DFT results

With r2SCAN, we obtain for Y2ScCS2 in #194 (remark: the magnetic order is undecided) a largest site-resolved magnetic moment of 0.29 Bohr magnetons, a net magnetization of 0.06 T, a magnitude of the spin polarisation of the Fermi-level density of states of 12 % and a lowest energy among non-FM spin configurations, referenced to FM of 3 meV per magnetic atom.

Calculations on Fe8Co3Cu in #123 with r2SCAN yield a largest site-resolved magnetic moment of 2.93 Bohr magnetons, a net magnetization of 2.28 T, a magnitude of the spin polarisation of the Fermi-level density of states of 56 % and a lowest energy among non-FM spin configurations, referenced to FM of 262 meV per magnetic atom.

With r2SCAN, we obtain for V5NiSi2 in #115 a largest site-resolved magnetic moment of 0.42 Bohr magnetons, a net magnetization of 0.13 T, a magnitude of the spin polarisation of the Fermi-level density of states of 9 % and a lowest energy among non-FM spin configurations, referenced to FM of 9.1 meV per magnetic atom.

With r²SCAN+U, we obtain for Pb2MnO4 in #135 a largest site-resolved magnetic moment of 2.66 Bohr magnetons, a net magnetization of 0.00 T and a lowest energy among non-FM spin configurations, referenced to FM of -1.6 meV per magnetic atom.

Experiment gives CrF3 (R-3c) an ordered moment of 3 μB (for Cr, 4.2 K). Calculations on chromium(III) fluoride (CrF3) in #63 with r²SCAN+U yield a largest site-resolved magnetic moment of 2.40 Bohr magnetons, a net magnetization of 0.00 T and a lowest energy among non-FM spin configurations, referenced to FM of -11 meV per magnetic atom.

With r²SCAN+U, we obtain for LiMnAlF6 in P321 (remark: the magnetic order is undecided) a largest site-resolved magnetic moment of 4.25 Bohr magnetons, a net magnetization of 0.20 T and a lowest energy among non-FM spin configurations, referenced to FM of 0.0 meV per magnetic atom.

Measurements on FeNi2 (alloy, Fm-3m) find a saturation moment per atom of 1.444 μB (2 K, SQUID). Calculations on FeNi2 in #65 with r2SCAN yield a largest site-resolved magnetic moment of 3.07 Bohr magnetons, a net magnetization of 1.57 T, a magnitude of the spin polarisation of the Fermi-level density of states of 65 % and a lowest energy among non-FM spin configurations, referenced to FM of 80 meV per magnetic atom.

With r2SCAN, we obtain for Nb2VGe2 in #127 a largest site-resolved magnetic moment of 1.19 Bohr magnetons, a net magnetization of 0.13 T, a magnitude of the spin polarisation of the Fermi-level density of states of 36 % and a lowest energy among non-FM spin configurations, referenced to FM of 43 meV per magnetic atom.

Calculations on B2 MnNi in Pm-3m with r2SCAN yield a largest site-resolved magnetic moment of 3.78 Bohr magnetons, a net magnetization of 2.25 T, a magnitude of the spin polarisation of the Fermi-level density of states of 39 % and a lowest energy among non-FM spin configurations, referenced to FM of 139 meV per magnetic atom.

With r²SCAN+U, we obtain for Ni2Ga2Ge2O9 in #165 a largest site-resolved magnetic moment of 1.67 Bohr magnetons, a net magnetization of 0.00 T and a lowest energy among non-FM spin configurations, referenced to FM of -3 meV per magnetic atom.

In the lab, FeO (Fm-3m) shows an ordered moment of 4.03 μB (for Fe, for the composition Fe₀.₉₉O, at 8 K, by neutron diffraction, on a powder). Calculations on iron(II) oxide (FeO) in #40 with r²SCAN+U yield a largest site-resolved magnetic moment of 3.31 Bohr magnetons, a net magnetization of 0.00 T and a lowest energy among non-FM spin configurations, referenced to FM of -71 meV per magnetic atom.

Experiment gives CaCuO2 (P4/mmm) an ordered moment of 0.51 μB (for Cu). Calculations on CaCuO2 in #63 with r²SCAN+U yield a largest site-resolved magnetic moment of 0.59 Bohr magnetons, a net magnetization of 0.00 T and a lowest energy among non-FM spin configurations, referenced to FM of -152 meV per magnetic atom.